First-principles data

compound  symmetry  case  method  remark  result  measured
HfTi<sub>2</sub>C<sub>2</sub>N  #164  -  DFT-PBEsol  -  phonon-limited resistivity at 300 K 14.8 μΩ cm  -
GaAlN2  R-3m  -  DFT-PBEsol  -  volume 8.9 Å³ per atom  -
layered perovskite strontium orthotitanate  -  -3% biaxial strain in the (001) plane  DFT-PBEsol  -  strain normal to the (001) plane 2.080 %  -
Li<sub>8</sub>SeO<sub>3</sub>  #221  -  DFT-PBEsol  -  elastic Debye temperature 578.8 K  -
D022 tantalum trialuminide  -  -3.6% biaxial strain in the (110) plane  EAM (force field)  -  lowest optical phonon at the zone centre (negative if imaginary) 117.7 cm⁻¹  -
NaTlO<sub>2</sub>  #166  -1% biaxial strain in the (0001) plane  DFT-PBEsol  -  lattice constant a 3.334 Å; lattice constant c 16.61 Å; density 8.083 g/cm³; mean distance to the nearest neighbour 2.336 Å; shortest distance from Na to its first shell of neighbours 2.448 Å; longest distance from Na to its first shell of neighbours 2.448 Å  unstrained NaTlO2 (α-NaFeO2 type, R-3m): a = 3.35, c = 16.52 Å
cubic strontium fluoride  #225  -1.6% biaxial strain in the (001) plane  HSE06@PBE  -  calculated band gap 9.13 eV  -
CaCd<sub>2</sub>Sb<sub>2</sub>  #164  -  DFT-PBE  -  volume 29.3 Å³ per atom  volume = 28.44 Å³/atom (diffraction)
NbC  P63/mmc  on the lattice of NbN  DFT-PBEsol  -  resistivity from phonons at 300 K (in the basal plane) 39.52 μΩ cm; resistivity from phonons at 300 K (along c) 25.45 μΩ cm; electron-phonon coupling constant λ 1.092; electrons' mean free path at 300 K 2.707 nm  unstrained NbC (Fm-3m): resistivity = 19 μΩ cm, resistivity = 35 μΩ cm (295 K, handbook value), electron–phonon coupling constant = 0.72
beta-CuPd  -  -  DFT-PBEsol  -  electron-phonon coupling constant λ 0.114; electrons' mean free path at 300 K 27.32 nm  -
γ-TiCu  P4/nmm  +1% biaxial strain in the (001) plane  DFT-PBEsol  -  volume 13.9 Å³ per atom  unstrained TiCu (P4/nmm): volume = 14.22 Å³/atom (diffraction)
TaW2CN2  P-6m2  -  DFT-PBEsol  -  elastic constant C33 876.2 GPa; elastic constant C44 226.6 GPa; Drude plasma energy (mean over directions) 4.755 eV; Drude plasma energy (in the basal plane) 4.773 eV; Drude plasma energy (along c) 4.720 eV; resistivity times mean free path, ρλ (mean over directions) 12.26 10⁻¹⁶ Ω m²  -
W<sub>2</sub>GeSi  #187  -  DFT-PBEsol  -  density 12.85 g/cm³; mean distance to the nearest neighbour 2.515 Å; lattice constant a 3.139 Å; lattice constant c 7.093 Å; mean distance from the Ge site to its 6 nearest neighbours 2.576 Å  -
PbMgSeTe  #160  -  DFT-PBEsol  -  density 6.757 g/cm³; mean distance to the nearest neighbour 2.909 Å; lattice constant a 4.214 Å; lattice constant c 21.00 Å; mean distance from the Mg site to its 6 nearest neighbours 2.882 Å  -
barium zinc tungstate (Ba<sub>2</sub>ZnWO<sub>6</sub>)  #225  at 4 GPa  HSE06@PBE  -  calculated band gap 4.90 eV  -
aluminum arsenide (AlAs)  -  -  DFT-PBEsol  -  density 3.705 g/cm³; mean distance to the nearest neighbour 2.457 Å; lattice constant a 5.674 Å; mean distance from the As site to its 4 nearest neighbours 2.457 Å  density = 3.76 g/cm³ (zincblende, calculated from lattice parameter), a = 5.62 Å (zincblende, 298 K)
cadmium telluride (CdTe)  -  +1% biaxial strain in the (001) plane  DFT (LDA)  -  electron effective mass 0.05 electron masses  unstrained CdTe (F-43m): electron mass = 0.11 m_e (298 K)
yttrium disilicide (YSi<sub>2</sub>)  #191  -  rSCAN  doubtful  mean Fermi velocity 7.337 10⁵ m/s  -
copper (Cu)  -  +2% uniaxial strain along [111]  DFT-PBE  -  volume 12.0 Å³ per atom  unstrained Cu (Fm-3m): volume = 11.81 Å³/atom (diffraction)
HfZr2CN2  P3m1  -  DFT-PBEsol  -  bulk modulus 262 GPa  -
sodium chloride (NaCl)  -  +1.6% uniaxial strain along [110]  DFT-PBEsol  -  energy relative to the unstrained cell 0.429 meV/atom; uniaxial stress, positive in tension 0.547 GPa  -
NbRe<sub>2</sub>  #164  -  DFT (r2SCAN)  -  volume 15.7 Å³ per atom  -
cesium auride (CsAu)  #221  +0.5% biaxial strain in the (001) plane  rSCAN  -  energy relative to the unstrained cell 0.111 meV/atom; mean in-plane stress, positive in tension 0.115 GPa  -
CoAgAl<sub>3</sub>  #156  -  EAM (force field)  -  volume 16.9 Å³ per atom  -